We ran PBE+D3(BJ) on trigonal HfS4Sn (P3m1, trigonal) (-1% biaxial strain in the (0001) plane) and found that its volume is 21.9 Å³/atom.
When tetragonal Ag2Cu2FP (P4mm, tetragonal) (at 5 GPa) is calculated with LDA, the density of states within about 0.2 eV of the Fermi level is 0.221 states/eV per atom.
We ran PBEsol on SnHfO4 (P-421m) (-1.5% uniaxial strain along [110]) and found that its calculated smallest direct gap is 2.619 eV.
We ran GW (G₀W₀@PBE) on tetragonal BaHf2O6Pb (P4/mmm, tetragonal) and found that its calculated band gap is 3.99 eV.
When rhombohedral Cd2STe (R-3m, rhombohedral) is calculated with PBEsol, the density of states within about 0.2 eV of the Fermi level is 0.251 states/eV per atom, the mean Fermi velocity is 5.404 10⁵ m/s, the shear modulus (Hill average) is 26.05 GPa, the Young's modulus (Hill average) is 69.23 GPa, the elastic constant C11 is 98.46 GPa and the elastic constant C12 is 49.98 GPa.
Experimentally, N4Si3 (P31c) has a volume of 10.49 Å³/atom (diffraction). When α-N4Si3 is calculated with PET-MAD-S 1.6 (machine-learned potential), the volume is 10.4 Å³/atom.
We ran PBE on tetragonal AlGaSb2 (P-4m2, tetragonal) (+2% uniaxial strain along [110]) and found that its energy relative to the unstrained cell is 2.063 meV/atom and its uniaxial stress, positive in tension is 1.119 GPa.
Experimentally, O2Si (α-quartz) has a formation enthalpy of -910.7 kJ/mol (298 K, assessed for consistency with phase equilibria). When high quartz (O2Si) is calculated with RPBE, the formation energy is -2.47 eV/atom.
When rhombohedral Mg2PbTe4Zn (R3m, rhombohedral) is calculated with PBE0, the calculated band gap is 2.43 eV.
We ran PBE on MnFe2CoGe2 (P3m1) and found that its calculated band gap is 0.00 eV.
We ran PBEsol on hexagonal AlGaIn2O6 (P-6m2, hexagonal) (+0.8% uniaxial strain along [0001]) and found that its lattice constant a is 3.285 Å, its lattice constant c is 12.08 Å, its density is 6.211 g/cm³, its mean distance to the nearest neighbour is 1.969 Å, its shortest distance from Ga to its first shell of neighbours is 1.897 Å and its longest distance from Ga to its first shell of neighbours is 1.985 Å.
When tetragonal O6SnSr2Ti (P4/mmm, tetragonal) (started as P4mm) is calculated with PBEsol, the volume is 12.6 Å³/atom.
We ran PBE on AgCoAsCl (R3m) and found that its electron effective mass is 0.53 m_e.
We ran PBEsol on GeSi4C5 (I-4m2) (-1.2% uniaxial strain along [110]) and found that its hole mass (harmonic mean over directions) is 0.463 m_e, its energy relative to the unstrained cell is 1.461 meV/atom and its uniaxial stress, positive in tension is -3.634 GPa.
When tetragonal CsF4LiZn (P4/mmm, tetragonal) (at 6 GPa) is calculated with PBEsol, the hole mass (harmonic mean over directions) is 1.393 m_e.
We ran PBEsol on tetragonal AlPt2 (I4/mmm, tetragonal) and found that its density is 15.96 g/cm³, its mean distance to the nearest neighbour is 2.590 Å, its lattice constant a is 2.844 Å, its lattice constant c is 10.73 Å and its mean distance from the Pt site to its 14 nearest neighbours is 2.884 Å.
We ran SevenNet-0 (machine-learned potential) on rhombohedral Na2NbO6Ta (R3, rhombohedral) and found that its elastic constant C44 is 40.45 GPa, its Poisson's ratio (Hill average) is 0.299, its longitudinal speed of sound in a polycrystal is 5.677 km/s, its transverse speed of sound in a polycrystal is 3.038 km/s and its elastic Debye temperature is 436.5 K.
When monoclinic Co2Fe3Pd5 (C2/m, monoclinic) (+1.6% biaxial strain in the (100) plane) is calculated with WC, the magnetic moment is 1.46 μB/atom.
We ran PBE on orthorhombic CuNiY (Imma, orthorhombic) and found that its volume is 16.3 Å³/atom.
When Sr2TiBiO6 (Fm-3m) is calculated with LDA, the formation energy is -2.75 eV/atom.
When rhombohedral GaIn2O6Sc (R3, rhombohedral) is calculated with MACE-MPA-0+D3(BJ) (machine-learned potential), the elastic constant C44 is 67.76 GPa, the Poisson's ratio (Hill average) is 0.317, the longitudinal speed of sound in a polycrystal is 6.501 km/s, the transverse speed of sound in a polycrystal is 3.365 km/s and the elastic Debye temperature is 491.9 K.
We ran EAM (force field) on Fe7Co (Im-3m) (-1% biaxial strain in the (001) plane) and found that its volume is 11.6 Å³/atom.
Experimentally, unstrained SZn (10-layer polytype, P63mc) has a volume of 19.76 Å³/atom (diffraction). We ran PBE on 10H-SZn (+1.2% uniaxial strain along [0001]) and found that its volume is 20.3 Å³/atom.
We ran PBEsol on B20 RuGe (P213) and found that its volume is 14.1 Å³/atom.
We ran SevenNet-l3i5 (machine-learned potential) on trigonal Co3Ni2Pd (P-3m1, trigonal) and found that its volume is 11.7 Å³/atom.
Experimentally, unstrained CrN3Sr3 (P63/m) has a = 7.724, c = 5.249 Å (single crystal, single-crystal X-ray diffraction). We ran PBE on hexagonal CrN3Sr3 (P6_3/m, hexagonal) (+1% uniaxial strain along [1-100]) and found that its lattice constant a is 7.881 Å, its lattice constant c is 5.226 Å, its density is 4.237 g/cm³, its mean distance to the nearest neighbour is 2.130 Å, its shortest distance from Cr to its first shell of neighbours is 1.725 Å and its longest distance from Cr to its first shell of neighbours is 1.727 Å.
We ran PBEsol on tetragonal S4SnTi (I-4, tetragonal) (-1.5% uniaxial strain along [001]) and found that its calculated smallest direct gap is 1.121 eV.
When an ultrathin sheet of Sb4Se3Te3 (-3% biaxial strain in its plane) is calculated with PBE, the electron effective mass is 0.13 m_e.
When trigonal BaCOSn (P3m1, trigonal) (at 2 GPa) is calculated with PBE, the volume is 21.3 Å³/atom.
When GeSi3O8 (P3m1) is calculated with PBEsol (remark: doubtful), the hole mass (harmonic mean over directions) is 1.757 m_e.
In experiments on unstrained CSi (phase not stated), the hole mass is 1 m_e (mean value). When 19H-CSi (+1.5% biaxial strain in the (11-20) plane) is calculated with PBEsol, the hole mass (harmonic mean over directions) is 0.720 m_e, the energy relative to the unstrained cell is 7.751 meV/atom and the mean in-plane stress, positive in tension is 7.912 GPa.
In the lab, CMgO3 (R-3c) shows a refractive index of 1.65 (magnesite, at 589 nm, mean of the principal indices) and a size of the birefringence of 0.191 (magnesite, at 589 nm, uniaxial negative). When magnesite (CMgO3) (R-3c, rhombohedral) is calculated with PBE, the lowest optical phonon at the zone centre (negative if imaginary) is 202.5 cm⁻¹, the mean electronic relative permittivity is 2.740, the long-wavelength refractive index (mean over directions) is 1.655 and the birefringence (extraordinary less ordinary index) is -0.194.